Computed values

* LuTiNO₂ (Imma, No. 74): r2SCAN calculated band gap 0.64 eV
* GaB₄As₃PSb (P1, No. 1), ε_biax = -2% in the (100) plane: HSE06 calculated smallest direct gap 2.083 eV
* beta-TeO₃: SG4 electron effective mass 0.50 m_e
* Sc₂MnMoO₆ (R3, No. 146): r2SCAN density 4.830 g/cm³, mean distance to the nearest neighbour 2.056 Å, lattice constant a 5.306 Å, lattice constant c 14.24 Å, mean distance from the Mo site to its 6 nearest neighbours 2.064 Å
* Mn2Fe5Zn (I4/mmm): r2SCAN (remark: doubtful: it relaxed to a cell whose proportions differ from the given one's by over 8%) magnetic moment 2.55 μB/atom
* C₁₀H₈N₂ (P2₁/c, No. 14), +1% uniaxial deformation along [001]: HSE06+D3 calculated smallest direct gap 4.220 eV
* Sr₂CaLaNi₈ (R3m, No. 160): r2SCAN lattice constant a 5.148 Å, lattice constant c 25.25 Å, density 7.079 g/cm³, mean distance to the nearest neighbour 2.703 Å, shortest distance from Ca to its first shell of neighbours 2.996 Å, longest distance from Ca to its first shell of neighbours 3.125 Å
* Sc₄As₂PSe (P4/mmm, No. 123): LDA formation energy -1.60 eV/atom
* AlSiO₃ (P3̄1m, No. 162), +2% uniaxial deformation along [11̄00]: PBEsol volume 10.9 Å³/atom
* B1 ScSe: r2SCAN calculated band gap 0.00 eV
* MgHg₄Zn₂S₇ (Imm2, No. 44): SevenNet-l3i5+D3(BJ) (machine-learned potential) lowest optical phonon at the zone centre (negative if imaginary) 16.69 cm⁻¹
* Zr₂VNiGe₂ (P4̄m2, No. 115): HSE06 calculated band gap 0.00 eV
* C₁₀H₈Cl₂CuI₂N₂ (P1̄, No. 2), +1.5% uniaxial deformation along [100]: rVV10 volume 13.5 Å³/atom [experiment: unstrained C10H8Cl2CuI2N2 (P-1): volume 13.66 Å³/atom (120 K, diffraction)]
* Xe (Fmmm, No. 69): rVV10 energy relative to the fcc structure 33.72 meV/atom
* LaYScAlO₆ (R3, No. 146), -0.5% uniaxial deformation along [112̄0]: r²SCAN+rVV10 (remark: doubtful) electron effective mass 1.30 m_e
* Mg₅HgS₄Se₂ (P3m1, No. 156), ε_biax = -4.5% in the (112̄0) plane: HSE06 calculated band gap 2.12 eV
* MgAgAlSe₃ (Cm, No. 8), ordering with Cm symmetry, 57% of pairs unlike: PBEsol (remark: doubtful: it relaxed to a cell whose proportions differ from the given one's by over 8%) volume 25.1 Å³/atom
* ordered Si₀.₈Ge₀.₂S₀.₂Se₁.₈ (Cm, No. 8): rev-vdW-DF2 formation energy -0.31 eV/atom
* Ca4LiSn2 (R-3m): MS1 density of states within about 0.2 eV of the Fermi level 0.409 states/eV per atom
* ordered Sr₂Mg₀.₅Zn₀.₅Sb₂ (Cm, No. 8), ε_biax = -0.75% in the (001) plane: PBEsol electron effective mass 0.28 m_e
* TiPd₂Ag₄ (C2/m, No. 12), +0.5% uniaxial deformation along [010]: r2SCAN lattice constant a 9.532 Å, lattice constant b 3.744 Å, lattice constant c 6.448 Å, density 10.05 g/cm³, mean distance to the nearest neighbour 2.718 Å, shortest distance from Pd to its first shell of neighbours 2.655 Å
* Nb₂MoSi₂ (P4/mbm, No. 127): HSE06 calculated band gap 0.00 eV
* SnZn₄S₃Se₂ (Imm2, No. 44): HSE06 formation energy -0.72 eV/atom
* Nb₁₅Sn (Pm3̄m, No. 221): MACE-MPA-0 (machine-learned potential) volume 18.4 Å³/atom